Calculated properties

BaO$_6$SrTi$_2$ (space group P4/mmm), under 3 GPa / HSEsol / theoretical E$_g$^dir 3.240 eV; vs expt.: BaO6SrTi2 (alloy, Pm-3m): smallest direct gap = 3.96 eV (film, optical transmittance)
MoReSe4 (space group P-6m2) / MACE-MPA-0 (machine-learned potential) (remark: doubtful: it includes the strain energy of another functional's geometry) / enthalpy of formation -0.4 eV atom⁻¹
Hg$_3$SSe$_2$TeZn (space group Pm) / r²SCAN+D3(BJ) / theoretical energy gap 0.0 eV
B4N3P (space group Imm2) / GFN1-xTB (tight binding) (remark: without LO-TO splitting) / ω$_{max}$(Γ) 1487 cm-1
Al$_3$Ga$_2$InN$_6$ (space group Cm), uniaxial strain ∥ [001]: -0.5% / r2SCAN meta-GGA / atomic volume 11 Å3/atom
LiSr2CBr (space group P4/mmm) / PET-OMAD-S (machine-learned potential) / atomic volume 24 Å3/atom
OPb, two-dimensional (2D) nanosheet / DFT (PBEsol) / E$_{vac}$ − E$_{VBM}$ 4.7 eV
GaGeV$_6$ (space group Pm-3), (001) plane strained biaxially by +2% / DFT (PBEsol) / net magnetic moment μ 0.0 μB/atom
AlGa$_3$O$_6$ (space group R3) / DFT (PBE) / unit-cell parameter a 5.001 angstrom / c 13.50 angstrom / density 5.659 g/cm³ / mean distance to the closest neighbouring atom 1.927 angstrom
CdZnTe2 (space group P-4m2), -1.5% uniaxial strain along [100] / DFT (PBEsol) / lowest optical phonon frequency at Γ (imaginary shown as negative) 40.49 cm-1
Ga$_2$SSe, two-dimensional (2D) nanosheet, uniaxial Δa/a$_0$ = -1%, with a the shortest lattice vector / DFT (PBE) (remark: doubtful) / electron affinity (EA) 3.8 eV
O$_9$Pb$_3$Ti$_2$Zr (space group P4/mmm) / DFT-LDA / electron effective mass m* 0.69 m0
berlinite (AlO$_4$P) (space group P3$_1$21) / r2SCAN meta-GGA (remark: doubtful: it includes the strain energy of another functional's geometry) / enthalpy of formation -2.9 eV atom⁻¹; vs expt.: formation enthalpy = -1734 kJ/mol (hexagonal, 298.15 K)
CdTe$_4$Zn$_3$ (space group P-43m) / Stillinger-Weber (force field) / aggregate compressional wave velocity V$_P$ 3.793 km s⁻¹ / aggregate shear-wave velocity V$_S$ 1.944 km s⁻¹ / elastic-constant Debye temperature T$_D$ 209.3 K
AgBiCl$_4$, two-dimensional (2D) nanosheet / HSE06@PBE / theoretical E$_g$^dir 3.143 eV
MoSe$_2$, two-dimensional (2D) nanosheet, ε$_{xx}$ = +1%, other strain components zero, x ∥ shortest lattice vector / DFT (PBE) / strain energy 0.911 meV/atom / 2D uniaxial stress σ (positive in tension) 1.048 N/m
Ge$_5$SiTi$_{10}$ (space group Amm2), (100) plane strained biaxially by +1% / DFT (PBE) / average DOS within approximately ±0.4 eV of the Fermi level 0.709 states/eV per atom
HgMgSe$_2$ (space group R3m), +2% biaxial strain in (10-10), no Poisson relaxation / PET-OMat-S (machine-learned potential) / strain energy 6.708 meV/atom / avg. in-plane stress (+ = tension) 1.784 GPa
LiFe2ZnAs2 (space group P4mm), +2% uniaxial strain along [001] / DFT (PBEsol) / atomic volume 14 Å3/atom
wurtzite ZnTe (space group P63mc) / MACE-MPA-0 (machine-learned potential) / atomic volume 30 Å3/atom; vs expt.: volume = 27.59 Å³/atom (diffraction)
Hf$_3$O$_8$Ti (space group Immm), uniaxial strain ∥ [100]: -3% / PET-OMat-S (machine-learned potential) / strain energy 13.28 meV/atom / σ (uniaxial, tension positive) -11.75 GPa
Ga4AlIn3As8 (space group R3m) / DFT-LDA / density 5.403 g/cm³ / mean distance to the closest neighbouring atom 2.460 angstrom / unit-cell parameter a 8.155 angstrom / c 20.01 angstrom / ⟨d⟩ from the As site to its 4 NNs 2.500 angstrom
RuB2 (space group Pmmn), +2% uniaxial strain along [001] / r2SCAN meta-GGA / atomic volume 9 Å3/atom; vs expt.: unstrained RuB2 (Pmmn): volume = 8.97 Å³/atom (diffraction)
AlGaP$_2$ (space group R3m) / PET-OMat-S (machine-learned potential) (remark: without LO-TO splitting) / ω$_{max}$(Γ) 428 cm-1
CrMoO$_6$ (space group P2$_1$/m) / DFT (PBE) / harmonic average of the effective mass of holes over crystal directions 2.108 m0
GaInNSb (space group R3m), (0001) plane strained biaxially by +1% / DFT (PBEsol) / unit-cell parameter a 3.910 angstrom / c 19.59 angstrom / density 6.152 g/cm³ / mean distance to the closest neighbouring atom 2.187 angstrom / shortest N–neighbor distance in the first coordination shell 1.932 angstrom / longest N–X distance (X = first-shell neighbor) 1.932 angstrom
CrTe$_2$, two-dimensional (2D) nanosheet, uniaxial Δa/a$_0$ = -0.8%, with a the shortest lattice vector / DFT-LDA / average DOS within approximately ±0.2 eV of the Fermi level 0.628 states/eV per atom / spin polarization P close to the Fermi level 71.58 % / maximum spin magnetic moment on a single atom 2.946 μB / strain energy 0.353 meV/atom / 2D uniaxial stress σ (positive in tension) -0.345 N/m
O$_2$PbSeZr (space group P4/mmm) / DFT (PBEsol) (remark: without LO-TO splitting) / ω$_{max}$(Γ) 405 cm-1
N$_6$Nb$_2$Ta$_3$V (space group Pm), (100) plane strained biaxially by -2% / DFT (PBE) / atomic volume 10 Å3/atom
Pb5S2SeTe2 (space group I4mm) / MS2 / harmonic average of the effective mass of holes over crystal directions 0.326 m0
Cu$_3$Ni (space group Cmme) / vdW-DF / net magnetic moment μ 0.1 μB/atom
PbSSe$_2$Zn$_2$ (space group P-3m1) / PET-OMAD-S (machine-learned potential) / Hill-averaged shear modulus G$_H$ 28.15 GPa / E$_{Hill}$ 74.49 GPa / C11 100.5 GPa / C12 54.83 GPa / C13 51.32 GPa / C33 116.6 GPa